First-principles data

Q: What does PBEsol give for LuGa$_3$O$_6$ (Cm)?
A: The calculated direct gap E$_g$,dir is 2.102 eV.

Q: What does HSE06 give for ordered In$_{0.5}$Ga$_{0.5}$P (Pmn2$_1$) (Pm ordering, 50% unlike pairs)?
A: The calculated energy gap is 1.67 eV.
Experimentally, In0.5Ga0.5P (alloy, F-43m) has a band gap of 1.9 eV (298 K, direct, random alloy (disordered Ga/In)).

Task: estimate the r2SCAN result for ordered Cd$_{0.25}$Zn$_{0.75}$Se$_{0.5}$Te$_{0.5}$ (P$\bar{4}$m2).
Answer: calculated energy gap 1.21 eV

Task: estimate the revTPSS result for CaGe$_2$ (P$\bar{3}$m1).
Answer: ΔE$_f$ -0.54 eV/atom

Task: estimate the PBE result for TiTaSi$_2$ (Pmm2).
Answer: a 3.541 Å, length of lattice vector b 3.793 Å, cell length c 4.561 Å, density 7.724 g/cc and ⟨d$_{NN}$⟩ 2.605 Å

Q: What does PBEsol give for MoVSe$_4$ (Pc) (at the lattice parameters of ZrVSe$_4$)?
A: The ⟨d$_{NN}$⟩ is 2.534 Å and the average nearest-neighbor distance at the 7-coordinate Mo site is 2.622 Å.

Task: estimate the SevenNet-0 (machine-learned potential) result for K$_2$CoNiO$_4$ (P$\bar{3}$m1).
Answer: elastic modulus C$_{11}$ 59.17 GPa, elastic modulus C$_{12}$ 160.1 GPa, elastic modulus C$_{13}$ 49.21 GPa, elastic modulus C$_{33}$ 194.5 GPa and elastic modulus C$_{44}$ 23.06 GPa

Q: What does PBE give for InBN$_2$ (P3m1)?
A: The lowest zone-centre optic mode frequency (negative when imaginary) is 137.2 1/cm.

Task: estimate the PBEsol result for cubic ZnTe.
Answer: calculated direct gap E$_g$,dir 1.228 eV
Experimentally, ZnTe (F-43m) has a band gap of 2.39 eV (2 K).

Task: estimate the PBE+D3(BJ) result for ordered W$_{0.75}$Mo$_{0.25}$Se$_2$ (Imm2) ((010) plane strained biaxially by -1.6%).
Answer: longest W bond length in the first coordination shell 2.527 Å and (010) out-of-plane strain 0.643 %

Q: What does PET-OMat-S (machine-learned potential) give for Li$_2$AgSn (Fm$\bar{3}$m)?
A: The incompressibility is 42 GPa.

Q: What does PBEsol give for ordered MnSe$_{0.5}$Te$_{0.5}$ (P$\bar{4}$m2) (at the lattice parameters of Zn$_2$SeTe)?
A: The calculated energy gap is 0.00 eV.
As measured, MnSe0.5Te0.5 (alloy, P63mc) has a band gap of 2.7 eV (film, UV-visible optical transmission).

Task: estimate the r2SCAN result for ordered Hg$_{0.5}$Zn$_{0.5}$S (P6$_3$mc) (+2.25% strain along [1$\bar{1}$00], no Poisson relaxation).
Answer: calculated energy gap 0.72 eV

Q: What does AM05 give for B1 ZnO (initial space group C2/c)?
A: The mean atomic volume is 9.8 Å³ per atom.
In the lab, ZnO (P63mc) shows a volume of 11.80 Å³/atom (diffraction).

Task: estimate the LDA result for CsCd13 (Fm-3c) (remark: doubtful).
Answer: DOS near E$_F$ (about ±0.4 eV) 0.280 states/eV per atom

Q: What does PBE give for ordered CoW$_{0.5}$Mo$_{0.5}$O$_4$ (P2) (ε_[100] = -2.4%, uniaxial)?
A: The a is 4.537 Å, the length of lattice vector b is 5.772 Å, the cell length c is 4.981 Å, the density is 6.692 g/cc, the ⟨d$_{NN}$⟩ is 1.890 Å and the shortest Mo–X distance (X in the first shell) is 1.801 Å.